Computed values

BeTe (F-43m), at 4 GPa by HSE06 → computed minimum direct band gap 4.419 eV [measured: BeTe (F-43m) at ambient pressure: smallest direct gap = 4.1 eV (298 K)]
AlInScN3 (P3m1), +3% strain along [0001], no Poisson relaxation by GW (G0W0@PBEsol) → computed minimum direct band gap 3.220 eV
zircon-type yttrium vanadate by PW91 → computed minimum direct band gap 2.852 eV [measured: band gap = 3.8 eV]
Zn2BeS2Se (P3m1), +3% biaxial (0001) strain at constant perpendicular cell length by HSE06@PBE → computed minimum direct band gap 2.955 eV
Ca2Ge (Fm-3m) by GW (G0W0@PBE) → computed minimum direct band gap 1.188 eV
zinc-blende boron nitride, +1.5% strain applied along the [110] axis by GW (G0W0@PBE) → computed minimum direct band gap 10.75 eV [measured: BN (hexagonal (layered), P63/mmc): smallest direct gap = 6.42 eV (film, 300 K, photocurrent excitation spectroscopy)]
GaAlN2 (R3m), +1.6% biaxial strain in the (0001) plane by GW (G0W0@PBE) → computed minimum direct band gap 3.844 eV
TiSi2C3 (P3m1), +0.75% (0001) biaxial strain by WC → computed minimum direct band gap 1.277 eV
cubic boron monoarsenide (F-43m), +3% biaxial (001) strain at constant perpendicular cell length by revPBE → computed minimum direct band gap 2.912 eV [measured: unstrained BAs (zinc blende, F-43m): smallest direct gap = 4.12 eV (300 K, spectroscopic ellipsometry)]
Mg2Si (dimagnesium silicide) (Fm-3m), -0.8% strain applied along the [111] axis by WC (remark: doubtful: the gap is so narrow that the bands may be crossed or inverted) → computed minimum direct band gap 1.845 eV [measured: unstrained Mg2Si (fluorite, Fm-3m): smallest direct gap = 2.1 eV (Γ15 to Γ1 transition, from optical spectra)]
PtTiSi (F-43m) by GW (G0W0@PBE) → computed minimum direct band gap 2.349 eV
ordered In0.5Al0.5Sb (P3m1) by WC → computed minimum direct band gap 0.405 eV
antifluorite Li2S (Fm-3m), +1.2% biaxial strain in the (111) plane by GW (G0W0@PBE) → computed minimum direct band gap 5.927 eV
AlBPSb (P3m1) by GW (G0W0@PBE) → computed minimum direct band gap 1.827 eV
2H-elemental silicon by SCAN → computed minimum direct band gap 1.421 eV [measured: Si (Fd-3m): smallest direct gap = 3.4 eV (300 K)]
LiH (lithium hydride) (Fm-3m) by HSE06 → computed minimum direct band gap 3.988 eV